First-principles data

We ran HISS on Al2Ga2As3Sb (C2, No. 5) (under biaxial strain of -3% in the (001) plane) and found that its computed direct gap Eg,dir is 1.732 eV, its strain energy is 20.28 meV/atom and its mean in-plane normal stress in the tension-positive convention is -4.641 GPa. When Al4Ga3InP8 (R3m, No. 160) is calculated with r²SCAN, the electron effective mass is 0.36 m₀. We ran CAM-B3LYP on 3R-AlCuO2 (+2% strain along the [0001] axis, no transverse cell relaxation) and found that its computed direct gap Eg,dir is 7.189 eV. We ran GGA-PBEsol on In2CuAgSeSTe2 (P1, No. 1) and found that its K0 is 54 GPa. When OsRb2O2F4 (C2/m, No. 12) (applied [010]–[100] shear of +1.5%) is calculated with GGA-PBEsol, the lowest optical phonon frequency at Γ (imaginary shown as negative) is 62.65 cm⁻¹. When Pb9Te2Se (C2/m, No. 12) is calculated with r²SCAN (remark: without LO-TO splitting), the highest-frequency Γ mode without LO–TO splitting is 122 cm⁻¹. We ran DD-PBE0 on Ga2Te5 (I4/m, No. 87) and found that its computed energy gap is 1.36 eV. Experimentally, Ga2Te5 (I4/m) has a smallest direct gap of 1.36 eV (film, optical absorption corrected for scattering). When Bi2ZnMg2 (P3m1, No. 156) is calculated with HSE, the computed energy gap is 0.00 eV. We ran WC on Na3H2At (I4/mmm, No. 139) and found that its hole effective mass (harmonic mean over directions) is 1.124 m₀. When SnPt3Sr2 (R-3m, No. 166) (using the Sr2Rh3Sn cell parameters) is calculated with GGA-PBEsol, the DOS within ~0.2 eV of EF is 0.489 states/eV per atom, the direction-averaged ωp is 5.078 eV, the ab-plane unscreened plasma frequency is 4.138 eV, the ħω_p,c is 6.567 eV, the orientationally averaged ρλ figure of merit is 12.37 10⁻¹⁶ Ω m² and the bulk resistivity × MFP, basal plane is 17.00 10⁻¹⁶ Ω m². We ran GGA-PBEsol on kesterite SnZnCu2S4 (under biaxial strain of -2.4% in the (001) plane) and found that its strain energy is 6.278 meV/atom and its mean in-plane normal stress in the tension-positive convention is -2.192 GPa. We ran GFN1-xTB (tight binding) on Ga2Al2P3Sb (C2) (at 3 GPa) (remark: without LO-TO splitting) and found that its highest-frequency Γ mode without LO–TO splitting is 439 cm⁻¹. We ran GGA-PBEsol on Sn2ZnMg3O8 (R-3m, No. 166) and found that its elastic tensor component C33 is 272.6 GPa, its elastic tensor component C44 is 52.49 GPa, its Poisson's ratio νH in the Hill approximation is 0.324, its polycrystalline longitudinal elastic wave velocity vl is 6.695 km/s, its polycrystalline transverse sound velocity is 3.417 km/s and its elastic Debye temperature θD is 507.1 K. When Ba2LuFeO6 (Fm-3m) is calculated with r²SCAN (remark: not the ground state), the electron effective mass is 0.96 m₀. We ran GGA-PBEsol on CoGe2Al6 (P-62m, No. 189) and found that its elastic tensor component C33 is 179.3 GPa, its elastic tensor component C44 is 52.55 GPa, its Poisson's ratio νH in the Hill approximation is 0.233, its polycrystalline longitudinal elastic wave velocity vl is 6.437 km/s, its polycrystalline transverse sound velocity is 3.796 km/s and its elastic Debye temperature θD is 500.2 K. We ran HSE on HfMnN2 (P3m1, No. 156) (remark: doubtful: a missing or small moment may come from starting with too little spin, or none) and found that its DOS within ~0.2 eV of EF is 0.292 states/eV per atom and its Fermi velocity averaged over the Fermi surface is 5.757 10⁵ m/s. When η-Sn4Au (Ccce, No. 68) (under biaxial strain of +1.6% in the (010) plane) is calculated with SevenNet-l3i5 (machine-learned potential), the strain energy is 1.245 meV/atom and the mean in-plane normal stress in the tension-positive convention is 0.468 GPa. When Na3PO4 (I-42m, No. 121) is calculated with r²SCAN, the computed energy gap is 4.54 eV. When Bi4Te3S3 (Pmn21) is calculated with HSE06+D3(BJ), the ΔHf is -0.31 eV/atom. When GaHfAs (P4/nmm, No. 129) is calculated with PET-OMat-S (machine-learned potential), the volume is 19.1 Å3/atom. When hafnon (HfSiO4) is calculated with MS1, the volume is 10.7 Å3/atom. Experiment gives HfSiO4 (I41/amd) a volume of 10.73 Å³/atom (diffraction). When SnAg4Co (C2/m, No. 12) is calculated with GGA-PBEsol, the polycrystalline longitudinal elastic wave velocity vl is 3.890 km/s, the polycrystalline transverse sound velocity is 1.669 km/s and the elastic Debye temperature θD is 220.4 K. We ran GGA-PBEsol on Ca3PbS4 (P4/mmm) (at 8 GPa) and found that its computed direct gap Eg,dir is 0.696 eV. When Al2Ta (Cmmm, No. 65) is calculated with RPA@r2SCAN, the ΔHf is -0.25 eV/atom. We ran HSE03 on Ni5Ti (Cmmm, No. 65) and found that its computed energy gap is 0.00 eV. We ran r2SCAN+SOC on Cd3Zr2 (P4/nmm, No. 129) and found that its ΔHf is -0.14 eV/atom. When Mo2HfSe5Te (Cm, No. 8) is calculated with r2SCAN+rVV10, the DOS within ~0.2 eV of EF is 0.215 states/eV per atom. We ran GGA-PBEsol on SrBa2B2O6 (R-3m, No. 166) and found that its elastic tensor component C33 is 87.23 GPa, its elastic tensor component C44 is 25.17 GPa, its Poisson's ratio νH in the Hill approximation is 0.323, its polycrystalline longitudinal elastic wave velocity vl is 5.076 km/s, its polycrystalline transverse sound velocity is 2.597 km/s and its elastic Debye temperature θD is 353.7 K. When SnGeSi6 (Pmm2, No. 25) (applied [010]–[001] shear of +4.5%) is calculated with vdW-DF2, the strain energy is 8.879 meV/atom and the shear stress is 2.661 GPa. We ran PBEsol+SOC on Cu5Co (C2/m, No. 12) and found that its DOS within ~0.4 eV of EF is 0.765 states/eV per atom, its max. atomic spin moment ms is 1.402 μ_B and its maximum absolute m_orb over all atomic sites is 0.124 μ_B. We ran PBEsol+DMFT on α-FeNaO2 (R-3m, No. 166) (remark: not the ground state) and found that its long-time d-shell moment in the paramagnet (maximum over sites) is 4.730 μ_B and its largest instantaneous d-electron local moment is 4.755 μ_B. When Ca3STe2 (P-3m1, No. 164) is calculated with PET-OMAD-S (machine-learned potential), the volume is 27.9 Å3/atom.